Simulation summary

## hexagonal Ti$_4$SbN$_2$S in P$\bar{6}$m2
hybrid DFT (HSE06) results
calculated band gap: 0.00 eV

## tetragonal AlGaNAs in P$\bar{4}$m2
DFT-PBEsol results
elastic constant C33: 149.1 GPa
elastic constant C44: 70.14 GPa
Poisson's ratio (Hill average): 0.301
Vickers hardness (empirical estimate): 7.572 GPa
longitudinal speed of sound in a polycrystal: 6.047 km/s
transverse speed of sound in a polycrystal: 3.225 km/s

## orthorhombic MgSiPSb in I2$_1$2$_1$2$_1$
DFT (r2SCAN) results
lowest optical phonon at the zone centre (negative if imaginary): 87.43 cm⁻¹

## monoclinic Ga$_2$Cu$_2$STe$_3$ in C2
DFT-PBEsol results
bulk modulus: 63 GPa

## gamma-TaNO
r2SCAN+D3(BJ) results
lowest optical phonon at the zone centre (negative if imaginary): 72.41 cm⁻¹
mean electronic relative permittivity: 6.709
long-wavelength refractive index (mean over directions): 2.590

## orthorhombic Mo$_2$ZrC$_2$ in Immm
hybrid DFT (HSE06) results
density of states within about 0.2 eV of the Fermi level: 0.428 states/eV per atom

## cubic CaGeO3 perovskite in Pm-3m
DFT-PBEsol results
volume: 10.5 Å³/atom
experiment: CaGeO3 (Pnma): volume 10.32 Å³/atom (diffraction)

## monoclinic AuLaS$_2$O in P2$_1$
DFT (r2SCAN) results
mean electronic relative permittivity: 6.496
long-wavelength refractive index (mean over directions): 2.549